Simulation summary

When MoGeAs (space group Cm) is calculated with HSE06, the mean atomic volume is 16.5 Å^3/atom.
We ran HSEsol on Mg2TaN3 (space group Cmc2_1) and found that its mean atomic volume is 12.9 Å^3/atom.
When BaLaGaO4 (space group P2_12_12_1) is calculated with r2SCAN, the mean atomic volume is 15.4 Å^3/atom. As measured, it has a volume of 15.42 Å³/atom (diffraction).
When ScTi2N3 (space group Immm) is calculated with r2SCAN, the mean atomic volume is 10.0 Å^3/atom.
When CaLa2Bi2HfO4 (space group Amm2) is calculated with r2SCAN, the mean atomic volume is 21.3 Å^3/atom.
When ZnGeTeO6 (space group P312) is calculated with r2SCAN, the mean atomic volume is 10.6 Å^3/atom.
We ran PBEsol on Sr5Rh2Pd2Ge4H5F (space group I-4m2) and found that its mean atomic volume is 17.6 Å^3/atom.
We ran r²SCAN+rVV10 on La3Bi2Te3 (space group P4/nmm) and found that its mean atomic volume is 33.2 Å^3/atom.
We ran HSE06 on Ti3SnO8 (space group P-4m2) and found that its mean atomic volume is 11.9 Å^3/atom.
When FeSeS (space group Pmn2_1) is calculated with r²SCAN+rVV10, the mean atomic volume is 14.8 Å^3/atom.
When Cu2Ti3Nb2O12 (space group P-1) is calculated with HSE06, the mean atomic volume is 12.3 Å^3/atom.
We ran r2SCAN on Fe3Rh2TeSe12 (space group P2_1/m) (non-spin-polarized) and found that its mean atomic volume is 19.5 Å^3/atom.
When LiBiTe2 (space group Fdd2) is calculated with r²SCAN+rVV10, the mean atomic volume is 29.9 Å^3/atom.
We ran r2SCAN on AuTa3O8 (space group P-1) and found that its mean atomic volume is 14.1 Å^3/atom.
We ran r²SCAN+D4 on GeSe (space group Cmc2_1) and found that its mean atomic volume is 23.2 Å^3/atom. Measurements on GeSe (Pnma) find a volume of 22.91 Å³/atom (diffraction).
We ran r2SCAN on AlAsO4 (space group P-1) and found that its mean atomic volume is 8.8 Å^3/atom. As measured, AlAsO4 (P3121) has a volume of 13.61 Å³/atom (173 K, diffraction).